Calculated properties

[B3LYP] triclinic C14H12Cl6Si2 (P-1): calculated smallest direct gap = 5.616 eV
[HISS+SOC] tetragonal K2Ga3 (I4/mmm): calculated smallest direct gap = 0.996 eV
[DFT-HSE06] rhombohedral zinc cyanamide (R-3m), under uniaxial strain of +2% in the [1-100] direction, other dimensions fixed: calculated smallest direct gap = 4.672 eV
[GW (G₀W₀@r²SCAN)] triclinic C14H4Se12 (P-1): calculated smallest direct gap = 2.365 eV
[HSE06+D3] monoclinic C6H10F6N2Si (P2/c), at 2 gigapascals: calculated smallest direct gap = 5.388 eV
[DSH] scheelite-type ScVO4 (I41/a), -2.4% uniaxial strain along [110]: calculated smallest direct gap = 4.759 eV [measured: unstrained ScVO4 (I41/amd): optical gap = 3.49 eV (77 K, lowest band of the luminescence excitation spectrum)]
[DFT-PBEsol] zinc-blende titanium monocarbide: calculated smallest direct gap = 0.353 eV
[GW (G₀W₀@r²SCAN)] orthorhombic Al2BAs3 (Imm2), shear strain of +0.75% between the [001] and [100] directions: calculated smallest direct gap = 1.830 eV
[TPSS] triclinic Zr2Mo3WO16 (P1), (001)-plane biaxial strain: +1%: calculated smallest direct gap = 3.161 eV
[DD-RSH-CAM] orthorhombic Cs4Ag2PBi (Amm2): calculated smallest direct gap = 1.667 eV, median energy of the optical transitions = 3.810 eV
[DSH] trigonal Ba2AlGaSn2H2 (P3m1): calculated smallest direct gap = 1.048 eV
[DFT (LDA)] tetragonal Ca2OSe (P4/nmm): calculated smallest direct gap = 2.328 eV
[DFT-PBEsol] Bi2Se3 (R-3): calculated smallest direct gap = 0.779 eV [measured: Bi2Se3 (R-3m): band gap = 0.3 eV (298 K)]
[DD-r²SCANH] triclinic C18H14O2Se2 (P-1), (010)-plane biaxial strain: +0.75% (remark: doubtful: the k-mesh, or the interpolation on it, may be too coarse): calculated smallest direct gap = 1.634 eV
[DFT (LDA)] trigonal Ga7AlTe2Se6 (P3m1), at 2 gigapascals: calculated smallest direct gap = 0.631 eV
[M08-HX] triclinic C6H4BrNO2 (P-1), at 1.5 gigapascals: calculated smallest direct gap = 6.715 eV
[DFT-HSE06] monoclinic C4H10Cl2N10Zn (C2/c), at 12 gigapascals: calculated smallest direct gap = 5.660 eV
[rSCAN] monoclinic Al3BNP3 (Cm), (010)-plane biaxial strain: +2%: calculated smallest direct gap = 0.257 eV
[DFT-HSE06] monoclinic Au2HfSe3 (C2/m): calculated smallest direct gap = 1.321 eV
[DD-RSH-CAM] monoclinic Mg2ZnGeO4 (C2/m): calculated smallest direct gap = 4.290 eV, median energy of the optical transitions = 8.756 eV
[HSE06@PBE] rhombohedral ordered GaSe0.5S0.5 (R3m), +2% equibiaxial strain in (0001), other strain components zero: calculated smallest direct gap = 1.644 eV
[DSH] rhombohedral LaCsSeTe (R3m): calculated smallest direct gap = 3.452 eV
[M06-2X] tetragonal NaLiRaSnS4 (I-4): calculated smallest direct gap = 5.887 eV, median energy of the optical transitions = 9.570 eV
[DFT (LDA)] monoclinic Pb3Sb2O8 (C2/m), (001)-plane biaxial strain: -3%: calculated smallest direct gap = 2.033 eV